Calculated properties

DFT-PBEsol predicts that Mg2 S7 Zn5 [R3m, No. 160] has a hole mass (harmonic mean over directions) of 0.534 m_e.

rVV10 gives C8H7NO2 [P21] a hole mass (harmonic mean over directions) of 2.264 m_e.

r²SCAN+rVV10 gives Mo2 Se3 Te5 W2 [P3m1, No. 156] (-3% (0001) biaxial strain) (remark: doubtful) a hole mass (harmonic mean over directions) of 0.768 m_e.

HSE12 gives Li5 Mn1 Pt6 [Immm, No. 71] (remark: not the ground state) a volume of 13.9 Å³ per atom.

In the lab, C16H24Cl2N2O4 (P-1) shows a = 5.124, b = 8.706, c = 10.451 Å (on the paper's own axes). HSE06+D3 gives C16H24Cl2N2O4 [P-1, No. 2] (+2% (001) biaxial strain) a lattice constant a of 5.307 Å, a lattice constant b of 8.905 Å, a density of 1.479 g/cm³, a mean distance to the nearest neighbour of 1.150 Å, a shortest distance from O to its first shell of neighbours of 1.242 Å and a longest distance from O to its first shell of neighbours of 1.254 Å.

DFT-PBEsol gives Ni3Ag5 [Cmmm] (spins ferromagnetic) (remark: doubtful) a spin polarisation near the Fermi level of -23.06 %.

DFT-PBEsol predicts that Cu1 Sc2 Ti1 [P4/mmm, No. 123] has a volume of 18.1 Å³ per atom.

DFT-PBEsol gives Li1 Rb1 Te2 Zn1 [I-4m2, No. 119] an elastic constant C33 of 35.75 GPa, an elastic constant C44 of 11.05 GPa, a Poisson's ratio (Hill average) of 0.257, a longitudinal speed of sound in a polycrystal of 2.931 km/s, a transverse speed of sound in a polycrystal of 1.676 km/s and an elastic Debye temperature of 181.0 K.

SevenNet-0 (machine-learned potential) predicts that O6 Sc1 Ta1 Ti1 [P-31c, No. 163] has a formation energy of -3.14 eV per atom.

PBEsol+DMFT predicts that Cu1 N2 O8 Sr2 [C2/m, No. 12] has a largest lasting moment of a d shell in the paramagnet of 0.837 μB and a largest instantaneous moment of a d shell of 0.930 μB.

DFT-r2SCAN predicts that W3Au [Pm-3n] (+1.6% uniaxial strain along [111]) (remark: doubtful) has a density of states within about 0.2 eV of the Fermi level of 0.592 states/eV per atom.

DFT-HSE06 gives tetrarooseveltite (bismuth(III) arsenate) a computed smallest direct gap of 4.542 eV and a hole mass (harmonic mean over directions) of 1.063 m_e.

Measurements on unstrained BaSi2 (phase not stated) find a band gap of 1.3 eV (approximate value). r²SCAN+D3(BJ) predicts that trigonal barium disilicide (-0.75% (11-20) biaxial strain) has a computed band gap of 0.00 eV.

DSH predicts that gallium(III) chloride [P-1, No. 2] (8 GPa) has an onset of strong absorption (10 per μm) of 7.114 eV, a reflectance at 589 nm of 9.445 %, a refractive index at 589 nm of 1.887, an extinction coefficient at 589 nm of 0.000, a refractive index at 193 nm of 2.230 and an extinction coefficient at 193 nm of 0.027.

DFT-r2SCAN predicts that Ni1 Y3 [Cmcm, No. 63] has a volume of 27.0 Å³ per atom.

r²SCANh gives Cd1 Mg2 Mn1 Se1 Te3 [Pm, No. 6] (constrained to the Mg2CdHgSeTe3 lattice) a largest spin moment on one atom of 4.498 μB.

DFT-PBEsol gives full-Heusler HfCo2Ga a volume of 13.1 Å³ per atom.

LAK predicts that Al1 C1 Zr3 [Pm-3m, No. 221] (-1% (001) biaxial strain) has a density of states within about 0.2 eV of the Fermi level of 0.404 states/eV per atom.

DFT-r2SCAN predicts that Mg2 N4 Ti1 Zr1 [P2/m, No. 10] has a lattice constant a of 5.365 Å, a lattice constant b of 3.120 Å, a lattice constant c of 5.392 Å, a density of 4.758 g/cm³, a mean distance to the nearest neighbour of 2.159 Å and a β of the conventional cell of 109.5 °.

optPBE-vdW gives CoFeBi2O8 [Cmmm] (+1.5% biaxial strain in the (100) plane) (remark: doubtful: the result may owe much to the strain of another method's geometry) a net magnetic moment of 0.35 μB per atom.

PET-OMat-S (machine-learned potential) gives Nb5 W4 [P-3m1, No. 164] (remark: without LO-TO splitting) a highest zone-center phonon frequency of 230 cm⁻¹.

DFT (LDA) predicts that Au4 Cd3 Sc2 [P-3m1, No. 164] has a density of states within about 0.2 eV of the Fermi level of 0.526 states/eV per atom.

DFT-r2SCAN gives Ga2 In4 La1 Pt1 [P4/mmm, No. 123] (-3% (001) biaxial strain) a computed band gap of 0.00 eV.

SevenNet-l3i5 (machine-learned potential) predicts that Cd1 Ni5 P1 [P4/mmm, No. 123] has a bulk modulus of 163 GPa.